Computed values

1. mercury(II) metavanadate (C2/m, monoclinic): PBE V/N 15.5 Å³/atom [measured: HgV2O6 (Pbca): volume = 11.69 Å³/atom (293 K, diffraction)]
2. Sc<sub>7</sub>As<sub>9</sub> (Fm-3m, cubic): r2SCAN V/N 20.6 Å³/atom